Compound & Symmetry & Case & expt. & Functional & Remark & Result \\
\hline
Cd1 O6 Zn5 & P3m1, No. 156 & under biaxial strain of -1.5% in the (0001) plane, other dimensions fixed & - & DFT (PBE) & doubtful & E_strain 5.210 meV atom⁻¹ \\
S7 Se1 V1 W3 & P3m1, No. 156 & (0001) biaxial strain, ε = -1.2% & - & PBE+D3(BJ) & - & density of electronic states g(E) within roughly 0.4 eV on either side of the Fermi level 0.189 states/eV per atom; spin polarisation of the electronic states near the Fermi level -18.33 %; largest atomic spin magnetic moment 0.621 μB; E_strain 4.684 meV atom⁻¹; mean in-plane stress σ_∥ (positive = tensile) -3.484 GPa \\
GaAlN2 & P3m1 & +2% biaxial strain in the (0001) plane & - & HSE06@PBE & - & calculated direct band gap 3.685 eV \\
trigonal Te & - & (10-10) biaxial strain, ε = +1.5% & unstrained Te (P3221): volume 33.77 Å³/atom (diffraction) & SevenNet-0+D3(BJ) (machine-learned potential) & doubtful & cell volume per atom 31 A^3/atom \\
ThRu3Si2 & P6/mmm & +3% biaxial strain in the (11-20) plane & - & AM05 & - & calculated electronic band gap 0.0 eV \\
O2 Sn1 & Pbca, No. 61 & - & O2 Sn1 (phase not stated): band gap 3.5 eV (approximate value, undoped n-type) & r2SCAN meta-GGA & - & calculated electronic band gap 1.6 eV \\
Al2 Mg1 O4 & Fd-3m, No. 227 & cell parameters taken from MgRh2O4 & unstrained Al2 Mg1 O4 (spinel, Fd-3m): bulk modulus 197.9 GPa (298 K, adiabatic) & MACE-MPA-0 (machine-learned potential) & - & bulk modulus B 84 GPa \\
In3TeSeS & Cm & +2% biaxial strain in the (100) plane, other dimensions held & - & PBE+D3(BJ) & - & average nearest-neighbor distance ⟨d_NN⟩ 2.656 Å; shortest S nearest-neighbour distance 2.549 Å; longest S–neighbour distance in the first coordination sphere 2.602 Å \\